| Compound | Symmetry | Case | Functional | Remark | Result | experimental value |
|---|---|---|---|---|---|---|
| Zn3Mg | P63/mmc | cell parameters taken from Zn3Al | PBEsol+SOC | - | calculated energy band gap 0.00 eV | - |
| Y2NiZnC | P4/mmm | - | MACE-MPA-0 (machine-learned potential) | - | C44 33.23 GPa; Poisson's ratio from the Hill-averaged bulk and shear moduli 0.292; longitudinal wave speed c_L in a polycrystal 4.882 km s⁻¹; speed of sound (shear waves, polycrystal) 2.647 km s⁻¹; Debye temperature from elastic wave velocities 334.3 K | - |
| LuScV2O8 | I-4m2 | - | r²SCAN | - | atomic volume 12.2 Å³ per atom | - |
| MgWRh2 | Cmmm | - | SOGGA | - | density of states N(E) averaged over approximately E_F ± 0.4 eV 0.587 states/eV per atom | - |
| niobium phosphide | Pnma | cell parameters taken from WP | HSE | - | density of states N(E) averaged over approximately E_F ± 0.2 eV 0.242 states/eV per atom | - |
| CdHg3Te4 | Amm2 | - | PET-MAD-S 1.6 (machine-learned potential) | - | atomic volume 35.4 Å³ per atom | - |
| InSbS3 | C2/m | (100) plane strained biaxially by +0.5% | r2SCAN+D3(BJ) | without LO-TO splitting | top zone-centre optical mode 319 cm-1 | - |
| EuGe2-type barium disilicide | - | - | PET-OMat-S (machine-learned potential) | - | atomic volume 25.7 Å³ per atom | volume 25.20 Å³/atom (diffraction) |
| Ta4Nb2Mo3W3 | I4/mmm | - | MS0 | - | calculated energy band gap 0.00 eV | - |
| AgInGeTe2S2 | C2 | - | MS-B86bl | - | ΔH_f -0.24 eV per atom | - |
| Co2ZnGe | Cmmm | - | rMS-RPBEl | - | atomic volume 11.6 Å³ per atom | - |
| Be2ZnCdTe4 | Pm | - | DFT-LDA | - | conduction-band effective mass 0.13 mₑ | - |
| BaSrIrNiO6 | F-43m | - | HSE | - | ΔH_f -1.78 eV per atom | - |
| Cu2ZnI4 | P-42m | - | HSE | - | atomic volume 32.2 Å³ per atom | - |
| Ca6Mg3AgAu2 | Cmmm | - | AM05 | - | atomic volume 26.8 Å³ per atom | - |
| Sc3Cu2Zn | P4/mmm | [110] axis strained uniaxially by +0.5% | MACE-MPA-0 (machine-learned potential) | - | frequency of the lowest Γ-point optical mode (negative values denote imaginary frequencies) 89.13 cm-1 | - |
| VZn3Ga3 | R-3m | - | MS1 | - | calculated energy band gap 0.00 eV | - |
| BeZn4S5 | I-4m2 | - | BEEF-vdW | without LO-TO splitting | top zone-centre optical mode 543 cm-1 | - |
| Ti2GaC | R3m | - | r²SCAN | - | bulk resistivity × MFP, basal plane 13.01 10⁻¹⁶ Ω m²; out-of-plane (c-axis) ρλ product 125.4 10⁻¹⁶ Ω m² | - |
| VSb4 | C2/c | - | PET-OMat-S (machine-learned potential) | - | frequency of the lowest Γ-point optical mode (negative values denote imaginary frequencies) 52.70 cm-1 | - |
| Sc2CF2 | P-3m1 | - | DFT-LDA | - | atomic volume 11.6 Å³ per atom | - |
| Cd2MnS3 | P63mc | - | PBEsol+U+SOC | not the ground state | hole eff. mass (directional harmonic avg.) 0.382 mₑ; maximum local spin moment 4.602 μB; max. abs. orbital moment on a single atom 0.002 μB | - |
| LiThNTe | R-3m | - | r2SCAN+D4 | without LO-TO splitting | top zone-centre optical mode 574 cm-1 | - |
| In4Ga3AlSb8 | P-4m2 | - | GGA-PBEsol | - | calculated energy band gap 0.00 eV | - |